{"formula": "CuO", "sg": "P4/mbm", "measured": "CuO (C2/c): volume = 9.85 Å³/atom (diffraction); CuO (tenorite, C2/c): formation enthalpy = -156.1 kJ/mol (298.15 K)", "xc": "a learned potential, on a structure that the potential relaxed and DFT didn't", "mean atomic volume of the structure optimised with a machine-learned potential and not with DFT [Å^3/atom]": 10.06, "MLIP formation energy (MLIP-relaxed structure, no DFT relaxation) [eV atom⁻¹]": -0.706, "machine-learned force field energy above the hull of competing phases (MLFF-optimised geometry, not optimised by DFT) [meV per atom]": 57}
{"formula": "marcasite-type OsP2", "sg": "Pnnm", "measured": "optical gap = 1.2 eV (ceramic, 298 K, approximate, sintered sample, diffuse reflectance)", "xc": "HSE06", "computed Eg (direct) [eV]": 1.86, "computed energy gap including spin-orbit interaction [eV]": 1.36}
{"formula": "manganese cobalt germanide Mn4Co4Ge7", "sg": "I4/mmm, #139", "xc": "r²SCAN", "ρ [g/cm^3]": 7.82, "cohesion energy [eV atom⁻¹]": 4.02, "total density of states (TDOS) at EF [per eV per atom]": 0.385}
{"formula": "KGaSn7 intermetallic", "sg": "P-43m, #215", "xc": "r2SCAN+rVV10", "rigidity modulus [GPa]": 26, "Young's modulus [GPa]": 65}